[HSE] TaNi5 [F-43m], +2.4% uniaxial strain along [111]: lowest optical phonon at the zone centre (negative if imaginary) = 107.8 cm⁻¹
[LDA+SOC] ScZrCoZn [P4mm, #99]: density of states within about 0.4 eV of the Fermi level = 0.897 states/eV per atom, largest spin moment on one atom = 0.003 μB
[PET-OMAD-S (machine-learned potential)] La2Ag2O5 [C2/m], at 2 GPa (remark: without LO-TO splitting): highest zone-center phonon = 528 cm⁻¹
[r²SCAN] Ca5B3O9F [Cm]: static dielectric constant = 10.5
[HISS] Ta₂IrCo₃ [R3̄m, #166] (remark: doubtful: the cells may be in different spin or electronic states, so their differences needn't come from the stated change; without LO-TO splitting): highest zone-center phonon = 433 cm⁻¹
[r²SCAN] ordered Mg₀.₄Cd₀.₆S [R3̄m, #166], biaxially strained by +2% in the (101̄0) plane, cell otherwise fixed: mean distance to the nearest neighbour = 2.681 Å, shortest distance from Mg to its first shell of neighbours = 2.647 Å, longest distance from Mg to its first shell of neighbours = 2.680 Å
[GGA-PBEsol] MoNi₃Al₂ [P4/mmm, #123]: lattice constant a = 2.726 Å, lattice constant c = 9.705 Å, density = 7.507 g/cm³, mean distance to the nearest neighbour = 2.490 Å, mean distance from Ni to its 13 nearest neighbours = 2.625 Å
[vdW-DF3-opt2] ordered Ba₀.₅Sr₀.₅LaAu₄ [Immm, #71]: formation energy = -0.78 eV per atom
[rSCAN] CdAl₂Te₄ [I422, #97]: density of states within about 0.2 eV of the Fermi level = 0.167 states/eV per atom
[optB86b-vdW] Ir3In [Pm-3m] (remark: without LO-TO splitting): highest zone-center phonon = 201 cm⁻¹
[SevenNet-0 (machine-learned potential)] SrCaMgGa [F4̄3m, #216]: longitudinal speed of sound in a polycrystal = 3.373 km/s, transverse speed of sound in a polycrystal = 1.432 km/s, elastic Debye temperature = 155.4 K
[r²SCAN] Ba₃Hf₂O₇ [I4/mmm, #139], biaxially strained by -1.5% in the (100) plane (remark: without LO-TO splitting): highest zone-center phonon = 709 cm⁻¹
[r²SCAN] ordered CdSiP₀.₅Sb₀.₅As [C2, #5]: volume = 24.7 Å³ per atom
[GGA-PBEsol] BaCu₂Al [P6₃/mmc, #194] (remark: without LO-TO splitting): highest zone-center phonon = 322 cm⁻¹
[HSE03] LaCuAuAg [R3m, #160]: density of states within about 0.2 eV of the Fermi level = 0.510 states/eV per atom, mean Fermi velocity = 5.154 10⁵ m/s
[PET-OMat-S (machine-learned potential)] Ca3ZnAl3Ge2 [P-62m]: formation energy = -0.47 eV per atom
[rVV10] Y₃Pd₂Cu [P4/mmm, #123] (remark: doubtful: it includes the strain energy of another functional's geometry): formation energy = -0.68 eV per atom
[PET-OMat-S (machine-learned potential)] NbCu₃ [I4/mmm, #139] (remark: without LO-TO splitting): highest zone-center phonon = 232 cm⁻¹
[LDA] magnesium carbonate (MgCO₃) [P321, #150], uniaxially strained by +2% along [0001], zero transverse strain: calculated smallest direct gap = 5.112 eV
[GGA-PBEsol] PbSbNO₂ [Ima2, #46] (remark: without LO-TO splitting): highest zone-center phonon = 801 cm⁻¹
[PET-OMat-S (machine-learned potential)] ordered Mg₁.₅Cd₁.₅Pt₂Au [I4/mmm, #139]: bulk modulus = 113 GPa
[rVV10] ZrSn₂S₅Se [P3m1, #156] (remark: without LO-TO splitting): highest zone-center phonon = 329 cm⁻¹
[r²SCAN+D3(BJ)] InSbTeSSe [Pm, #6]: formation energy = -0.27 eV per atom
[GGA-PBEsol] CdZnGeSe₄ [I4̄, #82], uniaxial strain ∥ [100]: -2.4%: volume = 24.6 Å³ per atom
[GGA-PBEsol] Ti₄V₄C₃N [I4mm, #107]: bulk modulus = 226 GPa
[r²SCAN-L] YPt3B2 [P6/mmm]: volume = 14.3 Å³ per atom
[SevenNet-0 (machine-learned potential)] WCo5 [P-62m]: lowest optical phonon at the zone centre (negative if imaginary) = 131.0 cm⁻¹
[LDA] Ag₂ScBO₄ [I4̄, #82]: calculated band gap = 0.82 eV
[HSE] W₃Si₅Ge [C2, #5]: formation energy = -0.21 eV per atom
[GGA-PBEsol] δ′-niobium mononitride, pressure: 2.5 GPa: elastic constant C13 = 190.5 GPa, elastic constant C33 = 677.0 GPa, elastic constant C44 = 220.0 GPa, Poisson's ratio (Hill average) = 0.247, longitudinal speed of sound in a polycrystal = 8.646 km/s, transverse speed of sound in a polycrystal = 5.014 km/s; vs experiment: NbN (hexagonal epsilon-NbN, P63/mmc) at ambient pressure: Poisson's ratio = 0.272 (ceramic, 300 K, ultrasonic interferometry), longitudinal speed of sound = 8.77 km/s (ceramic, 300 K, ultrasonic interferometry), transverse speed of sound = 4.91 km/s (ceramic, 300 K, ultrasonic interferometry)
[GGA-PBEsol] ordered Sc₀.₆₂₅In₀.₃₇₅N [Pmmm, #47] (remark: without LO-TO splitting): highest zone-center phonon = 610 cm⁻¹
[HSE] TiNb₅ [Cmmm, #65], pressure: 7.5 GPa: lowest optical phonon at the zone centre (negative if imaginary) = 55.01 cm⁻¹